Calculations on BaClF [F-43m] with r²SCAN0 yield an atomic volume of 27.0 Å3/atom. In the lab, BaClF (P4/nmm) shows a volume of 23.25 Å³/atom (diffraction).

Calculations on K2Hg7 [No. 164] with r²SCAN yield an E_form of -0.25 eV per atom.

With r²SCAN, we obtain for MnSc2GaO6 [No. 187] an atomic volume of 11.0 Å3/atom.

With a fit to the RPA's screening (on r²SCAN's bands), we obtain for Y3O3BrCl2 [No. 67] a range-separation parameter μ of 1.36 Å⁻¹.

With r²SCAN+U, we obtain for K2MoBr4 [No. 123] a density of 3.31 g cm⁻³ and a ΔE vs. competing phases of 51 meV atom⁻¹.

Calculations on Cd5(BO3)3Cl [No. 8] with r²SCAN yield an E_form of -1.87 eV per atom.

With r²SCAN, we obtain for Sr4MnTe5 [No. 166] a density of 4.70 g cm⁻³, a ΔE vs. competing phases of 87 meV atom⁻¹ and an atomisation energy per atom of 3.84 eV per atom.

Calculations on AgBiP2Se6 [R3] with HSE yield a calculated lowest direct bandgap of 2.36 eV. Measurements on AgBiP2Se6 (R-3) find a smallest direct gap of 1.67 eV (at 20 K, by thermoreflectance, on a thin flake).

With r²SCAN, we obtain for Pd(BF4)F3 [P2/c] an E_form of -1.99 eV per atom.

Calculations on ErOs2Si2 [No. 139] with r²SCAN yield a density of 12.20 g cm⁻³, a ΔE vs. competing phases of -107 meV atom⁻¹ and a density of states at the Fermi energy of 0.53 per eV per atom.

Calculations on KBC7 [R-3m] with r²SCAN yield an E_form of -0.12 eV per atom.

With r²SCAN+U+rVV10, we obtain for RbCr2Cl6 [No. 8] a density of 2.67 g cm⁻³ and a ΔE vs. competing phases of 52 meV atom⁻¹.

Calculations on mercuric telluride [No. 223] with HSE yield a calculated band gap of 0.00 eV. Experiment gives HgTe (phase not stated) a band gap of 0.0 eV (zero-gap material).

With r²SCAN+U, we obtain for LiCoGeO4 [Imma] an atomic volume of 9.3 Å3/atom.

With r²SCAN+rVV10, we obtain for RbNaHgCl4 [No. 40] a density of 3.66 g cm⁻³ and an atomisation energy per atom of 2.74 eV per atom.

Calculations on Zr2AsTe [No. 194] with r²SCAN yield an E_form of -1.19 eV per atom.

Calculations on elpasolite Rb2NaCoF6 with r²SCAN+rVV10 yield a magnetic moment per atom of 0.00 μ_B/atom.

With r²SCAN, we obtain for Na2NiVF7 [Imma] a density of 3.50 g cm⁻³, a ΔE vs. competing phases of 7 meV atom⁻¹ and an atomisation energy per atom of 4.53 eV per atom.

Calculations on rock-salt CaSe [Fm-3m] with r²SCAN's harmonic phonons yield a zero-point renormalization of the band gap at fixed lattice parameters (r2SCAN phonons) of -103 meV and a vibrational correction to Eg at 300 K and fixed lattice constants from r2SCAN lattice dynamics of -155 meV.

With r²SCAN+rVV10, we obtain for β-TeI [C2/m] an E_form of -0.09 eV per atom. Measurements on TeI (α, P-1) find a formation enthalpy of -7.95 kJ/mol (298.15 K, vapour pressure).

With HSE, we obtain for KMgBr3 [Pm-3m] a calculated lowest direct bandgap of 4.55 eV.

With r²SCAN, we obtain for molybdenum diboride [No. 194] a magnetic moment per atom of 0.00 μ_B/atom.

Calculations on CsCl-type HoRh with GGA-PBE (remark: 4f levels left out) yield a calculated band gap of 0.00 eV.

With evGW0 from r²SCAN, we obtain for LiCaN [No. 63] an evGW0 direct band gap of 1.70 eV.